* β-tin, uniaxial [100] strain of -1.2%: HSE (remark: without LO-TO splitting) maximum zone-center phonon frequency (no LO-TO splitting) 132 cm^-1; vs expt.: unstrained Sn (beta-Sn, body-centred tetragonal, I41/amd): highest zone-centre phonon 125.1 cm⁻¹ (300 K, Raman scattering)
* rhombohedral Cu2MoBr6 in R-3, #148, under biaxial strain of -1.2% in the (0001) plane: rVV10 (remark: without LO-TO splitting) maximum zone-center phonon frequency (no LO-TO splitting) 219 cm^-1
* monoclinic Rb2AuCuSe2 in C2/m, #12, with the lattice vectors of Rb2AuCuTe2: SOGGA11 (remark: without LO-TO splitting) maximum zone-center phonon frequency (no LO-TO splitting) 282 cm^-1
* monoclinic SrInClBr2 in P21/m, #11: MACE-MPA-0 (machine-learned potential) (remark: without LO-TO splitting) maximum zone-center phonon frequency (no LO-TO splitting) 175 cm^-1
* orthorhombic ordered VGe0.25Sn0.75 in Amm2, #38: r²SCAN (remark: without LO-TO splitting) maximum zone-center phonon frequency (no LO-TO splitting) 286 cm^-1
* orthorhombic BaY in Cmmm, #65: WC (remark: without LO-TO splitting) maximum zone-center phonon frequency (no LO-TO splitting) 109 cm^-1
* hexagonal YPd2Al3 in P6/mmm, #191, under biaxial strain of +1.5% in the (10-10) plane: HISS (remark: without LO-TO splitting) maximum zone-center phonon frequency (no LO-TO splitting) 434 cm^-1
* H3SBr in R3m, +1.5% uniaxial strain along [1-100]: PBEsol+D4 (remark: without LO-TO splitting) maximum zone-center phonon frequency (no LO-TO splitting) 2048 cm^-1
* orthorhombic Sr2CuS3 in Immm, #71: HSE (remark: without LO-TO splitting) maximum zone-center phonon frequency (no LO-TO splitting) 322 cm^-1
* orthorhombic Ni3PtAl4 in Pmmm, #47, with the lattice vectors of Ru3PtAl4: GGA-PBEsol (remark: without LO-TO splitting) maximum zone-center phonon frequency (no LO-TO splitting) 312 cm^-1
* hexagonal Al4SiC4 in P63mc, #186, (0001) biaxial strain, ε∥ = +1.5%, ε⊥ = 0: HSE (remark: without LO-TO splitting) maximum zone-center phonon frequency (no LO-TO splitting) 923 cm^-1
* rhombohedral Li3VS3Se in R3m, #160: GGA-PBEsol (remark: without LO-TO splitting) maximum zone-center phonon frequency (no LO-TO splitting) 521 cm^-1
* triclinic MgPb3Ga4O10 in P1, #1: GGA-PBEsol (remark: without LO-TO splitting) maximum zone-center phonon frequency (no LO-TO splitting) 694 cm^-1
* tetragonal YMgPd6 in P4/mmm, #123: GGA-PBEsol (remark: without LO-TO splitting) maximum zone-center phonon frequency (no LO-TO splitting) 264 cm^-1
* tetragonal Zn2SnGeP4 in I-4, #82, +3.6% [100]/[001] shear strain: r2SCAN+D3(BJ) (remark: without LO-TO splitting) maximum zone-center phonon frequency (no LO-TO splitting) 382 cm^-1
* hexagonal tin selenide in P63mc, #186, with the lattice vectors of GeSe: r2SCAN+rVV10 (remark: without LO-TO splitting) maximum zone-center phonon frequency (no LO-TO splitting) 239 cm^-1
* tetragonal Rb2AuF5 in P4/mmm, #123: HSE (remark: without LO-TO splitting) maximum zone-center phonon frequency (no LO-TO splitting) 571 cm^-1
* trigonal IrRh5Ni3 in P31m, #157: GGA-PBEsol (remark: without LO-TO splitting) maximum zone-center phonon frequency (no LO-TO splitting) 269 cm^-1
* AgMnO2 in C2/m: MACE-MPA-0 (machine-learned potential) (remark: not the ground state; without LO-TO splitting) maximum zone-center phonon frequency (no LO-TO splitting) 569 cm^-1
* T′-La2CuO4 in I4/mmm, -1.5% biaxial strain in the (100) plane: HISS (remark: without LO-TO splitting) maximum zone-center phonon frequency (no LO-TO splitting) 530 cm^-1; vs expt.: unstrained La2CuO4 (Cmce): highest zone-centre phonon 684 cm⁻¹ (10 K, infrared reflectance with Kramers-Kronig analysis)
* tetragonal KCoO2 in P4/nmm, #129: HSE (remark: not the ground state; without LO-TO splitting) maximum zone-center phonon frequency (no LO-TO splitting) 811 cm^-1
* triclinic ZnGa2SeSTe2 in P1, #1, under biaxial strain of -2% in the (100) plane: r²SCAN (remark: without LO-TO splitting) maximum zone-center phonon frequency (no LO-TO splitting) 329 cm^-1
* tetragonal indium bismuthide in P4/nmm, #129, +0.75% [100]/[001] shear strain: HSEsol (remark: without LO-TO splitting) maximum zone-center phonon frequency (no LO-TO splitting) 132 cm^-1
* MgVGe in P4/nmm, at 4 GPa: GGA-PBEsol (remark: without LO-TO splitting) maximum zone-center phonon frequency (no LO-TO splitting) 316 cm^-1